DFT-PBEsol predicts that tetragonal Bi$_2$O$_2$Te (I4/mmm, No. 139) has a cell volume per atom of 19.9 A^3/atom. DFT (LDA) gives AuCu3-type GaPu$_3$ (remark: not the ground state) a cell volume per atom of 20.7 A^3/atom. CHGNet 0.3.0 (machine-learned potential) gives BiMnO3 (Pnma) (remark: doubtful: it relaxed to a cell whose proportions differ from the given one's by over 8%) a cell volume per atom of 12.7 A^3/atom. PET-OMat-S (machine-learned potential) gives tetragonal NiCuCo$_8$Ti$_2$ (P-4m2, No. 115) a cell volume per atom of 12.0 A^3/atom. DFT-PBEsol gives orthorhombic In$_2$Mg$_2$Ca$_3$ (Immm, No. 71) a cell volume per atom of 28.1 A^3/atom. DFT-PBEsol predicts that orthorhombic V$_2$CaSr$_2$O$_7$ (Amm2, No. 38) has a cell volume per atom of 11.8 A^3/atom. SG4 gives BiSbGe2O7 (C2) a cell volume per atom of 14.3 A^3/atom. hybrid DFT (HSE06) predicts that monoclinic HgBa$_2$PSb (P2$_1$/m, No. 11) has a cell volume per atom of 36.0 A^3/atom. DFT-PBEsol gives monoclinic ULi$_2$Br$_6$ (C2/m, No. 12) a cell volume per atom of 28.8 A^3/atom. DFT-PBEsol gives Al2Mo3W2 (R-3m) a cell volume per atom of 15.3 A^3/atom. PBEsol0 gives KHI2 (I4/mcm) a cell volume per atom of 33.6 A^3/atom. MACE-MPA-0 (machine-learned potential) gives orthorhombic LaLiGe$_2$ (Pnma, No. 62) a cell volume per atom of 21.8 A^3/atom. Experimentally, LaLiGe2 (Pnma) has a volume of 21.35 Å³/atom (200 K, diffraction). DFT (r2SCAN) predicts that monoclinic SnSi$_8$C (Cm, No. 8) has a cell volume per atom of 19.1 A^3/atom. DFT-PBEsol predicts that FeMn5Pt4 (Amm2) (remark: doubtful) has a cell volume per atom of 13.4 A^3/atom. DFT (r2SCAN) predicts that brookite (TiO$_2$) has a cell volume per atom of 10.8 A^3/atom. In experiments on it, the volume is 10.72 Å³/atom (diffraction). DFT-PBEsol gives monoclinic Zn$_2$Cd$_3$SeTe$_4$ (Cm, No. 8) a cell volume per atom of 30.4 A^3/atom. hybrid DFT (HSE06) predicts that tetragonal Al$_2$S$_2$Te (I4$_1$md, No. 109) has a cell volume per atom of 25.7 A^3/atom. DFT-PBEsol gives hexagonal Sn$_3$Cu$_2$ (P6$_3$/mmc, No. 194) a cell volume per atom of 20.3 A^3/atom. r2SCANh gives tetragonal Cd$_2$OS (I-42d, No. 122) a cell volume per atom of 20.3 A^3/atom. DFT-PBEsol gives Ni2Cu2Al2In (Amm2) a cell volume per atom of 13.0 A^3/atom. DFT-PBEsol predicts that tetragonal CuAuYSi$_2$ (I-4m2, No. 119) has a cell volume per atom of 16.6 A^3/atom. DFT-PBEsol gives Ti2CoZn (P4/mmm) a cell volume per atom of 13.8 A^3/atom. TM gives trigonal Bi$_2$SrS$_6$ (P-31m, No. 162) a cell volume per atom of 27.6 A^3/atom. PET-OMat-S (machine-learned potential) predicts that monoclinic V$_6$PdPtSi$_3$Ge (Pm, No. 6) has a cell volume per atom of 13.8 A^3/atom.